gallium scandium nitride (Ga$_{2}$ScN$_{3}$) [P6$_{3}$mc] by DFT-r2SCAN → direction-averaged optical dielectric constant 5.948, mean long-wavelength refractive index 2.439, double refraction (n$_{e}$ − n$_{o}$) -0.023
CoF3 [R-3c] by DFT-PBEsol → average DOS within approximately ±0.2 eV of the Fermi level 0.919 states/eV per atom, spin polarisation in the vicinity of the Fermi level -63.81 %, maximum local spin moment 1.729 μ_B [expt.: ordered moment = 4.4 μB (rhombohedral VF3 type, for Co, neutron diffraction)]
lithium iron nickel oxide (Li$_{2}$FeNiO$_{4}$) [I$\bar{4}$m2] by DFT-PBEsol (remark: doubtful) → average DOS within approximately ±0.2 eV of the Fermi level 0.607 states/eV per atom
Mg$_{2}$Cd$_{4}$Se$_{3}$Te$_{3}$ [P3m1] by MACE-MPA-0+D3(BJ) (machine-learned potential) → Voigt–Reuss–Hill shear modulus 12.10 GPa, E$_{Hill}$ 33.04 GPa, C$_{11}$ 59.16 GPa, C$_{12}$ 36.08 GPa, C$_{13}$ 28.82 GPa, C$_{33}$ 63.09 GPa
hafnium molybdenum nitride (HfMoN$_{2}$) [P$\bar{6}$m2] by MACE-MPA-0 (machine-learned potential) → volume per atom 12.4 Å3/atom
CuAu-ordered GaAlAs2 [P-4m2] by GW (G0W0@PBE) → calculated smallest direct gap 1.944 eV
Ni-Fe compound NiFe [Pm$\bar{3}$m] by r2SCAN+rVV10 → average DOS within approximately ±0.2 eV of the Fermi level 1.249 states/eV per atom, average v$_{F}$ 3.247 10⁵ m/s, spin polarisation in the vicinity of the Fermi level -78.41 %, maximum local spin moment 3.048 μ_B [expt.: Fe0.5Ni0.5 (alloy, Fm-3m): ordered moment = 2.6 μB (for Fe, neutron diffraction and magnetometry)]
La-Fe-Al compound La$_{2}$FeAl$_{8}$ [P4/mmm] by MACE-MPA-0 (machine-learned potential) → incompressibility 74 GPa
tetragonal tungsten disilicide, -2.25% biaxial strain in the (100) plane by PET-OMat-S (machine-learned potential) → volume per atom 13.3 Å3/atom [expt.: unstrained WSi2 (I4/mmm): volume = 13.48 Å³/atom (diffraction)]
ordered Ta$_{0.5}$Nb$_{0.5}$Rh$_{3}$ [P4/mmm] by DFT-PBEsol → mass per unit volume 13.02 g/cc, mean nearest-neighbour (NN) spacing 2.719 angstrom, lattice constant a 3.845 angstrom, c-axis lattice parameter 7.690 angstrom, ⟨d⟩ from the Rh site to its 12 NNs 2.719 angstrom
Mn-Co-Pd compound MnCoPd$_{2}$ [Pmmm], -1.2% biaxial strain in the (100) plane by PET-OMat-S (machine-learned potential) → total energy per atom referenced to zero strain 3.482 meV atom⁻¹, half-trace of the in-plane stress tensor (compression negative) -3.315 GPa
calcium magnesium sulfide (CaMgS$_{2}$) [P4/mmm] by DFT-r2SCAN → directionally averaged hole effective mass (harmonic mean) 0.495 mₑ
ZrV2SSe5 [P3m1], -2.4% biaxial strain in the (0001) plane by PBE+D3(BJ) → volume per atom 19.6 Å3/atom
ordered In$_{0.5}$Ga$_{0.5}$Sb [Ima2] by HSEsol (remark: doubtful: it includes the strain energy of another functional's geometry) → ΔE relative to the R3m configuration -2.364 meV atom⁻¹
NiPdGeSi [Pm], -2% biaxial strain in the (100) plane by DFT-PBEsol → lattice constant a 5.580 angstrom, unit cell dimension b 3.383 angstrom, c-axis lattice parameter 5.798 angstrom, mass per unit volume 8.066 g/cc, mean nearest-neighbour (NN) spacing 2.357 angstrom, shortest Ni–neighbor distance in the first coordination shell 2.349 angstrom
ReVS4, 2D form, strained -2% along both in-plane axes by GLLB-SC (remark: doubtful) → directionally averaged hole effective mass (harmonic mean) 1.598 mₑ